trigonal Cd2SnS2Se (P3m1, no. 156) / HSE / volume 22.6 Å^3/atom
TaW3Mo4 (Pmmm), -1.5% biaxial strain in the (100) plane / GGA-PBEsol (remark: doubtful) / elastic strain energy 13.11 meV atom⁻¹
Cs2Na2STe (P4mm) / r²SCAN / volume 35.3 Å^3/atom
tetragonal MgCu2SiS4 (I-42m, no. 121), (001) plane strained biaxially by +2.25%, remaining dimensions unchanged / r²SCAN+D3(BJ) / lowest zone-centre optic mode frequency (negative when imaginary) 84.50 cm⁻¹ / mean electronic dielectric constant ε_∞ 6.026 / long-wavelength index of refraction (isotropic average) 2.455
cubic YbPdLi4 (F-43m, no. 216) / MACE-MPA-0 (machine-learned potential) (remark: without LO-TO splitting) / highest Γ-point phonon frequency 573 cm⁻¹
Pd2Au3In3 (P-62m) / GGA-PBEsol / lowest zone-centre optic mode frequency (negative when imaginary) 35.95 cm⁻¹
tetragonal Ca3Zn2Ga (P4/mmm, no. 123), -0.5% equibiaxial strain in (100) / PET-OMAD-S (machine-learned potential) / elastic strain energy 0.190 meV atom⁻¹ / ⟨σ_∥⟩ (tension positive) -0.262 GPa
orthorhombic Cs3TaS2Se2 (Fmm2, no. 42), -1% equibiaxial strain in (001) / TASK / calculated E_g^dir 3.655 eV
Pd3Ag (Cmmm) / r²SCAN / cell parameter a 5.549 angstrom / lattice constant b 8.047 angstrom / c-axis length 2.765 angstrom / ρ 11.49 g/cc / average distance from each atom to its closest neighbor 2.765 angstrom
monoclinic PtAu2 (C2/m, no. 12), [100] axis strained uniaxially by +2.4% / GGA-PBEsol (remark: without LO-TO splitting) / highest Γ-point phonon frequency 163 cm⁻¹
tetragonal NaInI4 (I-4, no. 82) / PET-OMat-S+D3(BJ) (machine-learned potential) / volume 44.3 Å^3/atom; vs observed: NaInI4 (P21/c): volume 42.34 Å³/atom (diffraction)
TiSnPtSe6 (Cm) / evGW@r²SCAN / calculated E_g^dir 1.581 eV
Nb2Ta3V (R-3m) / r²SCAN / ρ 12.07 g/cc / average distance from each atom to its closest neighbor 2.758 angstrom / cell parameter a 5.448 angstrom / c-axis length 12.52 angstrom / mean V–neighbor distance (6 nearest neighbors) 2.613 angstrom / mean Ta–neighbor distance (6 nearest neighbors) 2.687 angstrom
orthorhombic VPSe (Immm, no. 71) / BEEF-vdW / volume 15.6 Å^3/atom
monoclinic ordered Al0.5Ga1.5SSe2 (Cm, no. 8) / LMBJ / calculated E_g^dir 2.935 eV
tetragonal BaTiN2 (P4/nmm, no. 129) / r²SCAN / formation energy from the elements -1.53 eV/atom
tetragonal ZnAl2SnAs4 (I-42m, no. 121) / HSE / volume 24.2 Å^3/atom
orthorhombic WRh (Pmma, no. 51), -1.2% equibiaxial strain in (010) / GGA-PBEsol / DOS within ~0.2 eV of E_F 0.685 states/eV per atom / avg. Fermi velocity v_F 5.405 10⁵ m/s / ⟨σ_∥⟩ (tension positive) -8.515 GPa
rhombohedral ordered In0.5Ga0.5P0.5Sb0.5 (R3m, no. 160), lattice fixed to that of InGaAsSb / LDA / DOS within ~0.2 eV of E_F 0.145 states/eV per atom
SrCaSn2O6 (Imm2) / r²SCAN / volume 13.0 Å^3/atom
tetragonal SrAuSn2Si (I4mm, no. 107) / rev-vdW-DF2 / B_0 58 GPa
TaNb3 (Cmcm) / WC / calculated bandgap energy 0.00 eV
ZrTeHCl (R3m) / rVV10 / B_0 39 GPa
tetragonal BeSiSb2 (I-42d, no. 122) / MS-B86bl / CBM effective mass 0.31 m0
Co3InAl2 (P4/mmm) / MACE-MPA-0 (machine-learned potential) (remark: without LO-TO splitting) / highest Γ-point phonon frequency 332 cm⁻¹
Pb4CdS5 (I4/m) / TASK / calculated E_g^dir 2.011 eV
tetragonal RbKMgH4 (I4mm, no. 107), pressure: 5 GPa / GGA-PBEsol / volume 13.8 Å^3/atom
rhombohedral GeSe2 (R-3m, no. 166) / r²SCAN+rVV10 (remark: doubtful: it relaxed to a cell whose proportions differ from the given one's by over 8%) / DOS within ~0.2 eV of E_F 0.291 states/eV per atom / avg. Fermi velocity v_F 3.102 10⁵ m/s
tetragonal SrCdBiF (P4/nmm, no. 129), [110] axis strained uniaxially by -2% / PET-OMat-S (machine-learned potential) (remark: without LO-TO splitting) / highest Γ-point phonon frequency 222 cm⁻¹
cubic SrPbFeTaO6 (F-43m, no. 216) / OFR2 (remark: not the ground state) / formation energy from the elements -2.28 eV/atom
CsAlSe2 (C2/c) / G0W0+BSE / n_BSE(589 nm) 2.032
monoclinic Pd3AgAu2O6 (P2/m, no. 10) / MACE-MPA-0 (machine-learned potential) / volume 14.0 Å^3/atom